{"formula": "InAl4P2As3", "sg": "R3m", "case": "+1% uniaxial strain along [0001]", "xc": "PBEsol", "me* [m_e]": 0.33}
{"formula": "TaNbO5", "sg": "Pm", "case": "-0.75% uniaxial strain along [001]", "xc": "PBE", "remark": "doubtful", "me* [m_e]": 0.62}
{"formula": "Ba3HfTi2O9", "sg": "Pmm2", "case": "+1.6% biaxial strain parallel to (001)", "xc": "WC", "me* [m_e]": 0.76}
{"formula": "SrPbZr2O6", "sg": "P4/mmm", "xc": "PBEsol", "remark": "doubtful", "me* [m_e]": 0.83}
{"formula": "Mg3HgSTe3", "sg": "Pmm2", "xc": "PBEsol", "me* [m_e]": 0.15}
{"formula": "HfWO5", "sg": "I4mm", "xc": "PBEsol", "me* [m_e]": 0.42}
{"formula": "CsNbWO6", "sg": "Imma", "case": "+3% biaxial strain parallel to (100)", "xc": "PBE", "me* [m_e]": 0.82}
{"formula": "InAlO3", "sg": "R3c", "xc": "LAK", "me* [m_e]": 0.32}
{"formula": "SnSi2O6", "sg": "C2", "xc": "RPBE", "me* [m_e]": 0.70}
{"formula": "InGaZnO4", "sg": "R3m", "xc": "PBEsol", "me* [m_e]": 0.19, "experiment": "InGaZnO4 (R-3m): electron mass 0.2 m_e (Seebeck coefficient against carrier density)"}
{"formula": "Cd3MnTe4", "sg": "Pmm2", "case": "+4.5% biaxial strain parallel to (001)", "xc": "LDA", "me* [m_e]": 0.09}
{"formula": "SnO2", "sg": "P6_222", "xc": "AM05", "me* [m_e]": 0.36, "experiment": "SnO2 (P42/mnm): electron mass 0.3 m_e (density-of-states)"}
{"formula": "InGaP2", "sg": "Pmc2_1", "xc": "PBE", "me* [m_e]": 0.07, "experiment": "InGaP2 (alloy, F-43m): electron mass 0.092 m_e (film, optically detected cyclotron resonance)"}
{"formula": "CdMnSe2", "sg": "Cm", "xc": "PBEsol", "me* [m_e]": 0.16}
{"formula": "cubic BaSnO3", "xc": "GLLB-SC", "me* [m_e]": 0.21, "experiment": "BaSnO3 (Pm-3m): electron mass 0.4 m_e (film, 298 K, La-doped, epitaxial on (001) SrTiO3, from thermopower vs carrier density)"}
{"formula": "Li2TaVO6", "sg": "R3", "case": "uniaxially strained by +1% along [0001]", "xc": "optB88-vdW", "remark": "doubtful", "me* [m_e]": 2.60}